Computed values

At the r2SCAN meta-GGA level, orthorhombic CHf3N3V (space group Pmmm) (in the unit cell of Hf3TiCN3) shows a spin polarisation near the Fermi level of 28.35 %.
According to r2SCAN meta-GGA, tetragonal FeNbRu2 (space group I4/mmm) has a spin polarisation near the Fermi level of -30.89 % and a largest spin moment on one atom of 3.477 μB.
According to r2SCAN meta-GGA, cubic IrNiZnZr (space group F-43m) (in the unit cell of MgZrIrNi) (remark: doubtful) has a spin polarisation near the Fermi level of -19.40 % and a largest spin moment on one atom of 0.343 μB.
According to DFT (PBEsol), orthorhombic InPdTi (space group Cmcm) has a spin polarisation near the Fermi level of -15.09 %, a shear modulus (Hill average) of 38.72 GPa, a Young's modulus (Hill average) of 105.8 GPa, a Drude plasma energy (mean over directions) of 2.679 eV, a resistivity times mean free path, ρλ (mean over directions) of 19.33 10⁻¹⁶ Ω m² and a Poisson's ratio (Hill average) of 0.366.
At the r2SCAN meta-GGA level, tetragonal AgRh2Ti3 (space group P4/mmm) shows a spin polarisation near the Fermi level of 4.88 %, a largest spin moment on one atom of 0.852 μB, a Drude plasma energy (mean over directions) of 3.972 eV, a Drude plasma energy (in the basal plane) of 4.335 eV, a Drude plasma energy (along c) of 3.123 eV and a resistivity times mean free path, ρλ (mean over directions) of 11.96 10⁻¹⁶ Ω m².
According to N12, tetragonal FePdPt2 (space group P4/mmm) (+1.5% strain applied along the [110] axis) (remark: doubtful) has a spin polarisation near the Fermi level of -49.49 %.
At the r2SCAN meta-GGA level, tetragonal Ge4HfNi2V (space group P4mm) shows a spin polarisation near the Fermi level of -33.24 % and a largest spin moment on one atom of 0.953 μB.
According to r2SCAN meta-GGA, Dy4Ni4BiSb3 (space group P-43m) has a spin polarisation near the Fermi level of -79.96 % and a largest spin moment on one atom of 4.935 μB.
At the rev-vdW-DF2+U level, tetragonal ErFe2Si2 (space group I4/mmm) ((001)-plane biaxial strain: +1%) shows a spin polarisation near the Fermi level of 5.06 % and a largest spin moment on one atom of 2.982 μB.
At the r²SCAN+rVV10 level, monoclinic Ca2HfN4V (space group P2/m) (in the unit cell of Ca2HfTaN4) shows a spin polarisation near the Fermi level of 91.95 % and a largest spin moment on one atom of 0.928 μB.
According to DFT-LDA, tetragonal InMnP (space group P4/nmm) (in the unit cell of MgMnP) has a spin polarisation near the Fermi level of -40.80 %.
At the DFT (PBEsol) level, hexagonal AuNd2Si2Zn (space group P-6m2) (P = 6 GPa) shows a spin polarisation near the Fermi level of 92.46 % and a largest spin moment on one atom of 3.264 μB.
At the r²SCAN+D3(BJ)-ATM level, cubic Al2CuO4 (space group Fd-3m) shows a spin polarisation near the Fermi level of -96.99 % and a largest spin moment on one atom of 0.672 μB.
According to r2SCAN meta-GGA, ZrVCu (space group Imma) (on the lattice of ZrVIr) has a spin polarisation near the Fermi level of -9.19 % and a largest spin moment on one atom of 1.681 μB.
According to rVV10, NbMoSe2Te2 (space group P3m1) has a spin polarisation near the Fermi level of -10.86 % and a largest spin moment on one atom of 0.384 μB.
According to r2SCAN meta-GGA, hexagonal N5Ta2Ti3 (space group P-6m2) (in the unit cell of Ta2W3N5) has a spin polarisation near the Fermi level of -72.22 % and a largest spin moment on one atom of 0.602 μB.
According to HSE12, hexagonal PdRh (space group P-6m2) (in the unit cell of PtPd) has a spin polarisation near the Fermi level of -68.75 % and a largest spin moment on one atom of 1.637 μB.
At the DFT-LDA level, tetragonal AgInMnZn (space group P4mm) (-1.5% strain applied along the [110] axis) (remark: doubtful) shows a spin polarisation near the Fermi level of -42.02 %.
According to HSE06 hybrid DFT, tetragonal ErMg8Sr3 (space group P-4m2) has a spin polarisation near the Fermi level of -22.06 % and a largest spin moment on one atom of 2.216 μB.
According to r2SCAN meta-GGA, cubic Fe3IrN (space group Pm-3m) has a spin polarisation near the Fermi level of -62.57 %, a highest zone-centre vibration of the computed cell of 677.2 cm⁻¹ and a largest spin moment on one atom of 2.789 μB.
At the r2SCAN meta-GGA level, cubic BaFeO3 (space group Pm-3m) (remark: doubtful) shows a spin polarisation near the Fermi level of 35.01 %.
According to DFT-LDA, tetragonal BFeY (space group P4/nmm) (remark: doubtful: the result may owe much to the strain of another method's geometry) has a spin polarisation near the Fermi level of -27.51 % and a largest spin moment on one atom of 1.212 μB.
At the r2SCAN meta-GGA level, tetragonal CuMgY2 (space group P4mm) (in the unit cell of MgY2Ag) shows a spin polarisation near the Fermi level of 23.60 %.
According to DFT (PBEsol), BaMn2Sb2 (space group Fmmm) has a spin polarisation near the Fermi level of -36.12 % and a largest spin moment on one atom of 3.492 μB. As measured, BaMn2Sb2 (tetragonal ThCr2Si2-type, I4/mmm) has an ordered moment of 3.83 μB (single crystal, for Mn, 6 K, single-crystal neutron diffraction).
According to DFT (PBEsol), InCrO2 (space group R-3m) (+1.5% biaxial strain in the (11-20) plane, other dimensions held) (remark: doubtful) has a spin polarisation near the Fermi level of 70.37 %.
At the SCAN level, cubic CoMn2Sn (space group F-43m) (remark: doubtful: the run may have ended in a false, metastable or unconverged electronic or spin state) shows a spin polarisation near the Fermi level of 21.00 % and a largest spin moment on one atom of 3.816 μB.
At the DFT (PBEsol) level, Mn4Ni4BiSb3 (space group P-43m) (remark: doubtful) shows a spin polarisation near the Fermi level of 60.54 %.
At the r2SCAN meta-GGA level, trigonal CoCu2In2 (space group P3m1) (P = 16 GPa) (remark: doubtful) shows a spin polarisation near the Fermi level of -44.15 %.
At the SCAN level, hexagonal MnSe2 (space group P6_3/mmc) (remark: not the ground state) shows a spin polarisation near the Fermi level of 97.10 % and a largest spin moment on one atom of 3.576 μB. As measured, MnSe2 (pyrite, Pa-3) has an ordered moment of 5 μB (for Mn).
At the DFT (PBEsol) level, trigonal Cr2FeIr9 (space group P-3m1) shows a spin polarisation near the Fermi level of 18.09 %, a shear modulus (Hill average) of 226.7 GPa, a Young's modulus (Hill average) of 555.4 GPa, a highest zone-centre vibration of the computed cell of 248.3 cm⁻¹, a largest spin moment on one atom of 2.456 μB and an energy of mixing from FeIr3 and CrIr3 in the Pm-3m structure of -2.130 meV/atom.
At the r2SCAN meta-GGA level, cubic CaFeO3 (space group Pm-3m) (in the unit cell of BaFeO3) (remark: doubtful) shows a spin polarisation near the Fermi level of 65.52 %.
According to DFT (PBEsol), monoclinic Co3Fe2Ga6Ru (space group C2/m) (remark: doubtful: two programs disagree under PBEsol) has a spin polarisation near the Fermi level of -7.08 %.